Simulation summary

## rhombohedral WY₆O₁₂ in R3̄, +1.2% uniaxial strain parallel to [0001]
DD-RSH-CAM results
calculated Eg (direct): 6.107 eV

## hexagonal CuZn in P6̄m2
HSE03 results
calculated energy gap: 0.00 eV
observed: CuZn (Pm-3m): band gap 0 eV (metallic, no gap)

## orthorhombic SnZnPAs in I2₁2₁2₁
LDA results
remark: doubtful: it includes the strain energy of another functional's geometry
ΔEf: -0.16 eV per atom

## triclinic ordered AlP₀.₄Sb₀.₄As₀.₂ in P1
PBEsol results
mean electronic dielectric constant ε∞: 10.33
long-wavelength refractive index n∞ averaged over polarisation directions: 3.214

## monoclinic Na₂H₂S in C2/c
r2SCAN results
calculated Eg (direct): 4.367 eV

## cubic NiCo₃ in Pm3̄m, under an applied pressure of 4.5 GPa
HISS results
atomic volume: 11.0 Å³ per atom

## LiRh in P-6m2
HSE06 results
remark: doubtful
average Fermi velocity: 5.628 10⁵ m/s

## orthorhombic HfSc₂Mg in Cmmm
r2SCAN results
lattice constant a: 4.589 Å
lattice parameter b: 4.591 Å
lattice parameter c: 8.892 Å
ρ: 5.189 g/cm^3
mean nearest-neighbour (NN) spacing: 3.174 Å
mean separation ⟨d⟩ between hafnium and its 12 closest neighbors: 3.184 Å

## trigonal titanium(IV) oxide in P3̄m1
vdW-DF2 results
atomic volume: 12.5 Å³ per atom
observed: TiO2 (P42/mnm): volume 10.41 Å³/atom (diffraction)

## tetragonal TlZnCsCl₄ in I4mm
LDA results
C13: 15.75 GPa
C33: 50.67 GPa
C44: 0.80 GPa
polycrystalline Poisson's ratio ν (Hill average): 0.390

## W3MoO8 in Pmm2
rVV10 results
calculated energy gap: 0.63 eV

## orthorhombic BeBa₂As₂ in Cmc2₁
vdW-DF3-opt1 results
electronic DOS in a window of about ±0.4 eV centered on the Fermi energy: 0.163 states/eV per atom

## tetragonal SnAlLiS₄ in I4̄
SevenNet-l3i5 (machine-learned potential) results
Hill-averaged shear modulus GH: 14.27 GPa
Young's modulus (Voigt–Reuss–Hill average): 35.91 GPa
C11: 35.06 GPa
C12: 12.55 GPa
C13: 23.29 GPa
C33: 42.84 GPa

## tetragonal Ru₃WTi₄ in P4/mmm
LDA results
atomic volume: 14.2 Å³ per atom

## WMo3Se4Te4 in P3m1, +1.12% shear strain between [1-100] and [11-20]
r²SCAN+D3(BJ) results
calculated Eg (direct): 0.502 eV

## monoclinic In₄TlBr₃I₂ in C2/m
LDA results
me*: 0.21 m₀

## rhombohedral cesium dichloroiodate in R3̄m
r2SCAN results
lattice constant a: 6.350 Å
lattice parameter c: 12.46 Å
ρ: 3.785 g/cm^3
mean nearest-neighbour (NN) spacing: 2.838 Å
mean separation ⟨d⟩ between cesium and its 8 closest neighbors: 3.691 Å
observed: a = 6.328, c = 12.216 Å (CsCl2I type, 299 K), density 3.86 g/cm³

## cubic ordered TiPtSn₀.₂₅Si₀.₇₅ in P4̄3m
TM results
ΔEf: -0.85 eV per atom

## trigonal Al₂InN₃ in P3m1, +3% uniaxial strain parallel to [0001]
MACE-MPA-0 (machine-learned potential) results
total energy per atom referenced to zero strain: 11.63 meV/atom
uniaxial normal stress (compression negative): 10.11 GPa

## tetragonal HfCo₂Si₂ in I4/mmm, under an applied pressure of 4 GPa
PBEsol results
electronic DOS in a window of about ±0.2 eV centered on the Fermi energy: 0.486 states/eV per atom
Hill-averaged shear modulus GH: 121.3 GPa
Young's modulus (Voigt–Reuss–Hill average): 308.2 GPa
C11: 349.6 GPa
C12: 157.7 GPa
C13: 155.6 GPa

## tetragonal W₅V₃ in P4/mmm
WC results
electronic DOS in a window of about ±0.2 eV centered on the Fermi energy: 0.527 states/eV per atom

## orthorhombic ordered Mg₀.₅Cd₀.₂₅Zn₀.₂₅Te₀.₅Se₀.₅ in Pmm2
r²SCAN+D3(BJ)-ATM results
ΔEf: -0.93 eV per atom

## orthorhombic carbon dioxide in Pnma, under an applied pressure of 3 GPa
r²SCAN+D3(BJ) results
remark: doubtful
lattice constant a: 8.561 Å
ΔV/V0: -16.31 %

## trigonal ordered Cd₀.₇₅Hg₀.₂₅S₀.₂₅Te₀.₇₅ in P3m1
PBEsol results
atomic volume: 31.8 Å³ per atom

## monoclinic SnHgAg₂S₃Se in Cm, -1% uniaxial strain parallel to [010]
r²SCAN+SOC results
calculated Eg (direct): 0.200 eV

## trigonal Al₂RhNi in P3m1
HSE06 results
remark: without LO-TO splitting
highest optical phonon frequency at Γ: 390 1/cm

## SrRu2SiAs in I4mm
HISS results
electronic DOS in a window of about ±0.4 eV centered on the Fermi energy: 0.324 states/eV per atom

## monoclinic NbTlOBr₄ in C2, +5.4% shear deformation between [010] and [100]
rVV10 results
calculated Eg (direct): 1.287 eV

## rhombohedral Ge₂O₃ in R3̄
r2SCAN results
mh* (harmonic average over directions): 0.684 m₀

## trigonal Hf₂C in P3̄m1, constrained to the Ta₂C lattice
BEEF-vdW results
lowest ω_opt(Γ) (< 0 if imaginary): 155.0 1/cm

## trigonal B₄P₃Sb in P3m1, uniaxial [11̄00] strain of +1%, laterally clamped
r2SCAN results
lowest ω_opt(Γ) (< 0 if imaginary): 110.3 1/cm

## monoclinic ZnCu₂GeS₃Te in Cm
PBEsol results
ΔEf: -0.37 eV per atom